{"formula": "MgZnGeSeBrCl3", "sg": "P3m1", "xc": "r²SCAN", "mean atomic volume [Å³/atom]": 25.4}
{"formula": "La3Cu3Bi4", "sg": "I-43d", "xc": "HSE06", "calculated direct band gap [eV]": 0.58, "calculated E_gap with SO coupling [eV]": 0.25}
{"formula": "Pt10As3Te17", "sg": "P-1", "xc": "r²SCAN", "modulus of rigidity [GPa]": 29, "Young's modulus [GPa]": 73}
{"formula": "NaCaSbO4", "sg": "Pbcn", "xc": "r²SCAN", "bulk elastic modulus [GPa]": 99}
{"formula": "Cu2FeS3", "sg": "Pnma", "xc": "r²SCAN", "ΔHf [eV per atom]": -0.40}
{"formula": "Pd2AlSi", "sg": "P21", "case": "(100) surface", "xc": "r²SCAN", "E_vac − EF [eV]": 4.74}
{"formula": "K2Nb4WO9", "sg": "P4mm", "xc": "r²SCAN", "volumetric mass density [g/cc]": 6.35, "energy above the convex hull of competing phases [meV/atom]": 110, "cohesive energy per atom [eV per atom]": 6.25, "electronic density of states at the Fermi level N(EF) [per eV per atom]": 0.23}
{"formula": "Zr4Co4Si7", "sg": "I4/mmm", "xc": "r²SCAN", "mean atomic volume [Å³/atom]": 13.9}
{"formula": "BiO(NO3)", "sg": "Aem2", "xc": "HSE06", "calculated band gap [eV]": 4.30}
{"formula": "ThB2(10-11)", "sg": "P6/mmm", "xc": "r²SCAN", "surface energy γ [J/m²]": 1.78}
{"formula": "LiGdCl4", "sg": "I4_1/a", "xc": "an estimate of Ce³⁺'s light (PBEsol ΔSCF and a learned potential's force constants)", "estimated Stokes shift for trivalent cerium [eV]": 0.13, "estimated spectral width of each of the two luminescence bands of trivalent cerium at 300 K [meV]": 140}
{"formula": "SbO(AsO4)", "sg": "P2_12_12_1", "case": "(010) face", "xc": "r2SCAN+rVV10", "VBM depth below vacuum (semi-local functional) [eV]": 9.79, "χ (semilocal DFT) [eV]": 6.89}